{"formula": "MoRuN₂", "sg": "R3̄m", "case": "at 6 GPa", "xc": "LDA", "D(E) averaged from about 0.2 eV below to about 0.2 eV above E_F [states/eV per atom]": 0.659, "avg. Fermi velocity v_F [10⁵ m/s]": 4.832}
{"formula": "hcp Ru", "sg": "P63/mmc", "case": "+1% biaxial strain in the (0001) plane", "xc": "PBEsol", "D(E) averaged from about 0.2 eV below to about 0.2 eV above E_F [states/eV per atom]": 0.803, "avg. Fermi velocity v_F [10⁵ m/s]": 6.493, "ΔE vs. the undeformed cell [meV/atom]": 5.541, "mean in-plane stress σ_∥ (positive = tensile) [GPa]": 6.787}
{"formula": "CSi₇", "sg": "Amm2", "case": "-1.2% biaxial strain in the (100) plane", "xc": "GFN1-xTB (tight binding)", "D(E) averaged from about 0.2 eV below to about 0.2 eV above E_F [states/eV per atom]": 0.154, "ΔE vs. the undeformed cell [meV/atom]": 3.580, "mean in-plane stress σ_∥ (positive = tensile) [GPa]": -2.460}
{"formula": "BiPTe", "sg": "P3m1", "xc": "vdW-DF-cx", "D(E) averaged from about 0.2 eV below to about 0.2 eV above E_F [states/eV per atom]": 0.053}
{"formula": "Sn₄C₃Ge", "sg": "P4̄m2", "xc": "rSCAN", "D(E) averaged from about 0.2 eV below to about 0.2 eV above E_F [states/eV per atom]": 0.086}
{"formula": "Hf₂AgSb₃", "sg": "P4̄m2", "xc": "PBE", "D(E) averaged from about 0.2 eV below to about 0.2 eV above E_F [states/eV per atom]": 0.483}
{"formula": "BaBi2", "sg": "Cmcm", "xc": "BLYP", "D(E) averaged from about 0.2 eV below to about 0.2 eV above E_F [states/eV per atom]": 0.401}
{"formula": "Sn₈CuNi", "sg": "C222", "xc": "r²SCAN", "D(E) averaged from about 0.2 eV below to about 0.2 eV above E_F [states/eV per atom]": 0.364}
{"formula": "PbSnPF", "sg": "Amm2", "case": "at 1 GPa", "xc": "PW91", "D(E) averaged from about 0.2 eV below to about 0.2 eV above E_F [states/eV per atom]": 0.245, "avg. Fermi velocity v_F [10⁵ m/s]": 5.479}
{"formula": "Pd₂Si (dipalladium silicide)", "sg": "Fm3̄m", "xc": "PBE", "D(E) averaged from about 0.2 eV below to about 0.2 eV above E_F [states/eV per atom]": 0.600, "avg. Fermi velocity v_F [10⁵ m/s]": 5.552}
{"formula": "CrSe₂ (chromium diselenide)", "case": "isolated sheet, +4% uniaxial strain in its plane, at right angles to a shortest lattice vector, other dimensions held", "xc": "LDA", "D(E) averaged from about 0.2 eV below to about 0.2 eV above E_F [states/eV per atom]": 0.841, "spin polarization near the Fermi level [%]": 87.64, "max. atomic spin moment m_s [μB]": 2.303, "ΔE vs. the undeformed cell [meV/atom]": 9.190, "2D uniaxial stress σ (positive in tension) [N/m]": 2.251}
{"formula": "D022 niobium trialuminide", "case": "+1.2% uniaxial strain along [001]", "xc": "r²SCAN", "D(E) averaged from about 0.2 eV below to about 0.2 eV above E_F [states/eV per atom]": 0.118, "ΔE vs. the undeformed cell [meV/atom]": 1.893, "uniaxial tensile stress (negative in compression) [GPa]": 3.288}
{"formula": "ReTaS₄", "sg": "P6̄m2", "case": "at 6 GPa", "xc": "r2SCAN+rVV10", "D(E) averaged from about 0.2 eV below to about 0.2 eV above E_F [states/eV per atom]": 0.688}
{"formula": "Ge₂C₃", "sg": "R3m", "case": "-2% biaxial strain in the (0001) plane", "xc": "rVV10", "D(E) averaged from about 0.2 eV below to about 0.2 eV above E_F [states/eV per atom]": 0.152, "ΔE vs. the undeformed cell [meV/atom]": 10.24, "mean in-plane stress σ_∥ (positive = tensile) [GPa]": -7.728}
{"formula": "GeSi₂C₂Sn", "sg": "Cm", "case": "+1.5% biaxial strain in the (100) plane", "xc": "LDA", "D(E) averaged from about 0.2 eV below to about 0.2 eV above E_F [states/eV per atom]": 0.085, "ΔE vs. the undeformed cell [meV/atom]": 6.108, "mean in-plane stress σ_∥ (positive = tensile) [GPa]": 4.398}
{"formula": "SbNbCSn", "sg": "P3m1", "case": "at 0.5 GPa", "xc": "PBE", "remark": "doubtful", "D(E) averaged from about 0.2 eV below to about 0.2 eV above E_F [states/eV per atom]": 0.714}
{"formula": "MoNbN₂", "sg": "P3m1", "xc": "PBEsol", "D(E) averaged from about 0.2 eV below to about 0.2 eV above E_F [states/eV per atom]": 0.330}
{"formula": "CaMn2Ge2", "sg": "I4/mmm", "xc": "PBE", "D(E) averaged from about 0.2 eV below to about 0.2 eV above E_F [states/eV per atom]": 0.555, "spin polarization near the Fermi level [%]": -32.41, "max. atomic spin moment m_s [μB]": 2.277, "measured": "ordered moment 2.7 μB (for Mn, roughly, at 2 K, by neutron diffraction)"}
{"formula": "Ti₂TaC₃", "sg": "P3̄m1", "xc": "PBE", "D(E) averaged from about 0.2 eV below to about 0.2 eV above E_F [states/eV per atom]": 0.251}
{"formula": "NbTaCN", "sg": "P3m1", "xc": "PBE", "D(E) averaged from about 0.2 eV below to about 0.2 eV above E_F [states/eV per atom]": 0.603}
{"formula": "CsCl-type ruthenium monoaluminide", "xc": "rev-vdW-DF2", "D(E) averaged from about 0.2 eV below to about 0.2 eV above E_F [states/eV per atom]": 0.801, "avg. Fermi velocity v_F [10⁵ m/s]": 5.530}
{"formula": "C11b niobium disilicide", "sg": "I4/mmm", "xc": "PBEsol", "D(E) averaged from about 0.2 eV below to about 0.2 eV above E_F [states/eV per atom]": 0.315, "avg. Fermi velocity v_F [10⁵ m/s]": 6.755}
{"formula": "1T-platinum(IV) selenide", "sg": "P3̄m1", "case": "+2.4% biaxial strain in the (0001) plane", "xc": "PBE+D3(BJ)", "D(E) averaged from about 0.2 eV below to about 0.2 eV above E_F [states/eV per atom]": 0.242, "ΔE vs. the undeformed cell [meV/atom]": 13.39, "mean in-plane stress σ_∥ (positive = tensile) [GPa]": 4.480}
{"formula": "NiCu₃", "sg": "Pm3̄m", "xc": "PBE", "D(E) averaged from about 0.2 eV below to about 0.2 eV above E_F [states/eV per atom]": 0.525, "avg. Fermi velocity v_F [10⁵ m/s]": 4.900}
{"formula": "SnSi₃CGe₃", "sg": "Pmm2", "case": "-1.2% biaxial strain in the (001) plane", "xc": "r²SCAN", "D(E) averaged from about 0.2 eV below to about 0.2 eV above E_F [states/eV per atom]": 0.102, "ΔE vs. the undeformed cell [meV/atom]": 3.078, "mean in-plane stress σ_∥ (positive = tensile) [GPa]": -2.055}
{"formula": "hexagonal InNi₂", "case": "at 10 GPa", "xc": "LAK", "remark": "doubtful: the average over energy may be far from the value at the Fermi level itself, and can even change the other way", "D(E) averaged from about 0.2 eV below to about 0.2 eV above E_F [states/eV per atom]": 0.591}
{"formula": "TaNbMo2Se8", "case": "sheet, +0.75% uniaxial strain in its plane, at right angles to a shortest lattice vector", "xc": "PBE", "D(E) averaged from about 0.2 eV below to about 0.2 eV above E_F [states/eV per atom]": 0.599, "ΔE vs. the undeformed cell [meV/atom]": 0.598, "2D uniaxial stress σ (positive in tension) [N/m]": 0.667}
{"formula": "NbTiN₂", "sg": "P6̄m2", "case": "+1% uniaxial strain along [0001]", "xc": "optB88-vdW", "D(E) averaged from about 0.2 eV below to about 0.2 eV above E_F [states/eV per atom]": 0.466, "avg. Fermi velocity v_F [10⁵ m/s]": 3.487, "ΔE vs. the undeformed cell [meV/atom]": 1.751, "uniaxial tensile stress (negative in compression) [GPa]": 5.678}
{"formula": "In₂Cd₃Pt₃", "sg": "Pmm2", "xc": "PBE", "D(E) averaged from about 0.2 eV below to about 0.2 eV above E_F [states/eV per atom]": 0.421}
{"formula": "NaScNb2O6", "sg": "P4/mmm", "xc": "MS2", "D(E) averaged from about 0.2 eV below to about 0.2 eV above E_F [states/eV per atom]": 0.503}
{"formula": "FeScLa₂O₆", "sg": "P4/mmm", "case": "at 3 GPa", "xc": "LDA", "D(E) averaged from about 0.2 eV below to about 0.2 eV above E_F [states/eV per atom]": 0.410, "spin polarization near the Fermi level [%]": -78.18}
{"formula": "Bi2RuFeO6", "sg": "R3", "case": "+1.6% uniaxial strain along [0001]", "xc": "PBEsol", "D(E) averaged from about 0.2 eV below to about 0.2 eV above E_F [states/eV per atom]": 0.699, "spin polarization near the Fermi level [%]": 18.12, "max. atomic spin moment m_s [μB]": 3.608}